First-principles data

n = 2 Ruddlesden–Popper Sr3Ti2O7 by r2SCAN meta-GGA => compression modulus 154 GPa
PbAlF7 (space group P2_1) by r2SCAN meta-GGA => compression modulus 56 GPa
CuWO4 (space group C2/c) by r2SCAN+U => compression modulus 4 GPa [experiment: CuWO4 (triclinic cuproscheelite, P-1): bulk modulus = 139 GPa (high-pressure powder x-ray diffraction)]
α-Sr2CrO4 (space group I4/mmm) by r2SCAN meta-GGA => compression modulus 143 GPa
Mn3Co4Ga (space group I4/mmm) by r2SCAN meta-GGA => compression modulus 198 GPa
Cu2NiS2 (space group P-42_1m) by r2SCAN meta-GGA => compression modulus 103 GPa
HfAsSe (space group Immm) by r2SCAN+D4 => compression modulus 107 GPa
Mg2Ta8V3Be36C30 (space group P4/mmm) by r2SCAN meta-GGA => compression modulus 225 GPa
Na2Sr2Nb6W3Te3O36 (space group P-3m1) by r2SCAN meta-GGA => compression modulus 88 GPa
Mg5Ni2RuO8 (space group I4/mmm) by r2SCAN meta-GGA => compression modulus 189 GPa
Hf6Nb2Mn11 (space group R-3m) by r2SCAN meta-GGA => compression modulus 99 GPa
AsSe2 (space group P21) by r2SCAN+rVV10 => compression modulus 21 GPa